- Ir6SnGe [P42/mcm]: MS1 (remark: doubtful: it includes the strain energy of another functional's geometry) total energy with respect to the I4̄2m-ordered phase 14.93 meV/atom
- CsCl-type MgY: MS-B86bl ΔHf -0.1 eV per atom [experimental value: formation enthalpy -25.3 kJ/mol (by calorimetry)]
- Al8 Cu1 [#139]: BEEF-vdW average volume per atom 16 Å³ per atom
- Al1 Mg2 N4 Sb1 [#31], -1.5% uniaxial strain along [001]: GGA-PBEsol calculated Eg 1.7 eV
- Hf3 O9 Pb2 Sn1 [#123]: r²SCAN ΔHf -2.8 eV per atom
- Hf2 Rh3 Ru1 Zr2 [#1]: AM05 (remark: doubtful: it includes the strain energy of another functional's geometry) ΔHf -0.7 eV per atom
- Ga5 Hf1 Ir1 [#123]: GGA-PBEsol (remark: without LO-TO splitting) top zone-centre optical mode 250 cm^-1
- In3 Sc4 Te1 [#65], on the lattice of Sc4Bi3Te: GGA-PBEsol nearest-neighbor distance averaged over all atoms 2.906 Å, ⟨dNN⟩ (In site, 6-fold coordination) 2.980 Å
- weberite-type Gd₃NbO₇ [#20], at 5 GPa: SevenNet-l3i5 (machine-learned potential) average volume per atom 14 Å³ per atom
- Li1 Mo1 O4 Rb1 [#159]: r²SCAN (remark: doubtful) directional harmonic mean hole mass ⟨1/mh*⟩⁻¹ 3.714 m₀
- Ag4 Br1 Cl2 I1 [#5]: r²SCAN calculated Eg 1.6 eV
- Li3YSb2 [P-3m1]: r²SCAN ΔHf -1.0 eV per atom
- delafossite CuAlO₂ [#166], +2% uniaxial strain along [0001], other dimensions held: DFT-LDA (remark: doubtful) directional harmonic mean hole mass ⟨1/mh*⟩⁻¹ 1.863 m₀ [experimental value: unstrained CuAlO2 (delafossite 3R, R-3m): hole mass 0.6 m_e (single crystal, in the basal plane, 300 K, ARPES)]
- Al2 Ga1 In3 N6 [#8]: HSE calculated Eg 1.9 eV
- Ge1 Pd1 Ti1 [#62]: r²SCAN lattice parameter a 6.401 Å, b-axis length 3.846 Å, unit-cell parameter c 7.555 Å, theoretical density 8.105 g cm⁻³, nearest-neighbor distance averaged over all atoms 2.524 Å, minimum first-shell coordination distance d_min of Ge 2.458 Å [experimental value: a = 6.371, b = 3.857, c = 7.537 Å (X-ray diffraction, on the paper's own axes)]
- Al3 Co4 Ge1 [#47], -3% uniaxial strain along [001]: GGA-PBEsol density of electronic states g(E) within roughly 0.2 eV on either side of the Fermi level 0.523 states/eV per atom, largest local magnetic moment (spin contribution) 0.000 μ_B, total energy per atom referenced to zero strain 3.373 meV/atom, uniaxial stress σ (positive in tension) -2.838 GPa
- Al2 C1 N1 O1 Y1 [#166]: HSE calculated Eg 1.0 eV
- Al2 Ga1 In5 N4 Sb4 [#6]: r²SCAN ⟨dNN⟩ (Sb site, 4-fold coordination) 2.682 Å
- Ag2 Eu1 Ge1 Si1 [#107]: GGA-PBEsol density of electronic states g(E) within roughly 0.2 eV on either side of the Fermi level 1.392 states/eV per atom, spin polarisation of the electronic states near the Fermi level 80.32 %, largest local magnetic moment (spin contribution) 6.472 μ_B
- Ga1 In3 P4 [#38], +2.25% biaxial strain in the (001) plane: HSE06@PBE calculated smallest valence-to-conduction band gap at the same k-point 1.046 eV [experimental value: In0.75Ga0.25P (P63mc): band gap 1.6 eV (nanostructure, 10 K, photoluminescence assigned to band-to-band emission)]
- Pb2 Se3 [#166]: vdW-DF3-opt1 average volume per atom 27 Å³ per atom
- Ge1 Ni9 Sb2 [#123]: PET-OMat-S (machine-learned potential) C44 82.96 GPa, ν_VRH 0.320, polycrystalline P-wave velocity 5.349 km s⁻¹, polycrystalline shear wave velocity 2.753 km s⁻¹, θD from the mean sound velocity 396.7 K
- UCd2P2O10 [C2/m]: GGA-PBEsol ΔHf -2.3 eV per atom
- Pt1 Si1 Ta1 [#62], +1.5% biaxial strain in the (001) plane: TASK density of electronic states g(E) within roughly 0.4 eV on either side of the Fermi level 0.440 states/eV per atom